Calculated properties

Task: estimate the r2SCAN meta-GGA result for SrCd2As2 (P-3m1).
Answer: volume 25.9 Å³ per atom

Q: What does r2SCAN meta-GGA give for WCo3 (P-6m2)?
A: The volume is 12.3 Å³ per atom.
Experimentally, WCo3 (P63/mmc) has a volume of 11.69 Å³/atom (diffraction).